Computed values

[r²SCAN] AgPtO2 in Pmmm, No. 47: density = 9.88 g/cm³, energy above competing phases = 101 meV/atom, cohesive energy = 3.94 eV/atom, states at Fermi level = 0.42 per eV per atom
[GGA-PBEsol] (210)-oriented SrLa2BeN3 surface in P4/mmm, No. 123: work function = 2.12 eV
[r²SCAN] IrPd2Sb3 in Pnma, No. 62: net magnetic moment = 0.00 μB per atom
[r²SCAN] CsPt5Ga8 in P4/mmm, No. 123: density = 9.64 g/cm³, energy above competing phases = 63 meV/atom, cohesive energy = 4.25 eV/atom, states at Fermi level = 0.36 per eV per atom
[r2SCAN+rVV10] Bi4Sb3Te in Pm, No. 6: elongation of the equilibrium shape = 1.08, flatness of the equilibrium shape = 1.07, share of the equilibrium shape on its main form of face = 34 %, mean surface energy of the equilibrium shape = 0.40 J/m², formation energy of a 5 nm particle = 0.091 eV per atom, sphericity of the equilibrium shape = 0.91
[r²SCAN] half-Heusler MgAuSn in F-43m, No. 216: density = 8.46 g/cm³, energy above competing phases = -66 meV/atom, cohesive energy = 3.27 eV/atom, states at Fermi level = 0.33 per eV per atom
[r²SCAN] (001)-oriented CaReO4 surface in I41/a, No. 88: ionization potential = 4.43 eV
[r²SCAN] full-Heusler Co2FeSi: largest atomic moment = 3.10 μB, magnetisation = 1.59 T, size of the spin polarisation at Fermi level = 71 %, lead of parallel spins over the best other order = 185 meV per magnetic atom [experiment: ordered moment 2.6 μB (L2_1 full Heusler, for Fe, 300 K, XMCD at L2), saturation magnetisation 1.546 T (bulk)]